First-principles data

When orpiment (As2S3) (P2_1/c, No. 14) is calculated with HSE06, the calculated electronic band gap is 2.72 eV. Measurements on it find a band gap of 2.7 eV (monoclinic alpha (orpiment), optical absorption).
When K5Pb3CuI12 (P1, No. 1) is calculated with HSEsol, the calculated electronic band gap is 3.33 eV.